## ordered In0.4Ga0.6As in Imm2
PET-OMat-S (machine-learned potential) results
remark: without LO-TO splitting
highest Γ-point phonon frequency: 243 cm^-1
experimental value: In0.4Ga0.6As (alloy, F-43m): highest zone-centre phonon = 260 cm⁻¹ (far-infrared reflectivity)

## Hf2GaC in R-3m
PBEsol results
volume: 15.8 Å³ per atom

## Cd4SSeTe2 in R3m, under biaxial strain of -1% in the (0001) plane
mBEEF results
calculated VBM–CBM gap: 0.59 eV

## Ga4B2As3Sb3 in P3m1
r²SCAN+SOC results
E_f: 0.10 eV atom⁻¹

## Pt2CuAl in I4/mmm
optPBE-vdW results
volume: 14.3 Å³ per atom

## potassium indium tungstate (KInW2O8) in P-3m1
optB88-vdW results
remark: doubtful: it includes the strain energy of another functional's geometry
E_f: -2.25 eV atom⁻¹

## delafossite AgAlO2 in R-3m, -1.6% biaxial strain in the (0001) plane
r2SCAN results
out-of-plane strain ε⊥ for the (0001) orientation: 0.422 %

## cubic zinc peroxide, under biaxial strain of +2% in the (001) plane
PBEsol results
volume: 9.8 Å³ per atom

## In4AlP4Sb in R3m
optB88-vdW results
volume: 27.4 Å³ per atom

## LaZnIn2 in P4/mmm
HISS results
density of states N(E) averaged over approximately EF ± 0.2 eV: 0.286 states/eV per atom
average band velocity magnitude at EF: 8.932 10⁵ m/s

## ZrTa2C in Cmmm
PET-OMat-S (machine-learned potential) results
remark: without LO-TO splitting
highest Γ-point phonon frequency: 699 cm^-1

## ordered Ba0.5Sr0.5Au in P4/mmm
HSE06 results
calculated VBM–CBM gap: 0.00 eV

## CdHgZn2Se4 in I-4
HSE06 results
calculated VBM–CBM gap: 1.36 eV

## In2Ga2AsP2Sb in P2
HSEsol results
calculated VBM–CBM gap: 0.51 eV

## TiNbCo4Al2 in Pmm2
GAM results
E_f: -0.11 eV atom⁻¹

## Sn2S3Te in Pm
optB88-vdW results
remark: doubtful: it includes the strain energy of another functional's geometry
E_f: -0.38 eV atom⁻¹

## SrLa2Te2F4 in I4/mmm
optPBE-vdW results
C13: 47.18 GPa
C33: 87.17 GPa
C44: 37.88 GPa
Voigt-Reuss-Hill Poisson ratio ν_VRH: 0.271
isotropic aggregate VP: 4.380 km s⁻¹
isotropic aggregate VS: 2.455 km s⁻¹

## ScNiAl2 in Cmcm
BEEF-vdW results
calculated VBM–CBM gap: 0.00 eV

## CdHg3STe3 in Amm2
r2SCAN results
cell parameter a: 4.525 Å
b-axis lattice constant: 9.068 Å
unit cell dimension c: 12.82 Å
crystal density: 7.128 g/cm3
average distance from each atom to its closest neighbor: 2.708 Å
avg. distance from Hg to its 4 NNs: 2.786 Å

## AlB2-type BaGa2 in P6/mmm
LDA results
E_f: -0.56 eV atom⁻¹

## SiSe2 in Ibam, at 4 GPa
rVV10 results
minimum optical phonon frequency ω_min at the Γ point (imaginary modes negative): 84.35 cm^-1

## NaCaAsO4 in I-4
PET-OMat-S+D3(BJ) (machine-learned potential) results
bulk elastic modulus: 38 GPa

## MgTiCuZn in F-43m, under an applied pressure of 10 GPa
PET-OMat-S (machine-learned potential) results
minimum optical phonon frequency ω_min at the Γ point (imaginary modes negative): 148.3 cm^-1

## BaCaAs2 in P-6m2, -2% uniaxial strain along [1-100]
HSE06 results
volume: 31.2 Å³ per atom

## MgCd2S3 in P-3m1, under biaxial strain of -1.5% in the (0001) plane
r2SCAN results
volume: 19.1 Å³ per atom

## Ta2Co3Cu in R-3m, +4.5% shear strain between [0001] and [1-100]
SG4 results
density of states N(E) averaged over approximately EF ± 0.2 eV: 1.051 states/eV per atom
strain energy: 8.157 meV atom⁻¹
shear stress: 4.754 GPa

## Mg4CuGa in I422, -1.5% biaxial strain in the (100) plane
HSE06 results
remark: doubtful
strain energy: 0.853 meV atom⁻¹

## Ca3LaFe4C4 in I4mm
r2SCAN results
crystal density: 4.503 g/cm3
average distance from each atom to its closest neighbor: 2.236 Å
cell parameter a: 4.887 Å
unit cell dimension c: 16.38 Å
avg. distance from Ca to its 13 NNs: 3.109 Å
avg. distance from La to its 13 NNs: 3.082 Å

## NS2O in P-1, under an applied pressure of 8 GPa
r²SCAN+D3(BJ) results
remark: without LO-TO splitting
highest Γ-point phonon frequency: 1189 cm^-1

## MgZn2O3 in I4/mmm, under biaxial strain of -0.8% in the (001) plane
HSE06 results
calculated minimum vertical band gap: 4.481 eV
experimental value: MgZn2O3 (alloy, P63mc): band gap = 3.99 eV (film, optical transmission)

## Be4SO3 in Amm2
r2SCAN results
electron effective mass m*: 0.50 m_0

## Pd3In in Pm-3m, uniaxial strain ∥ [110]: +0.8%
r2SCAN results
crystal density: 11.25 g/cm3
average distance from each atom to its closest neighbor: 2.823 Å
shortest Pd nearest-neighbour distance: 2.823 Å
longest Pd bond length in the first coordination shell: 2.850 Å
mean lateral strain ε_lat: -0.310 %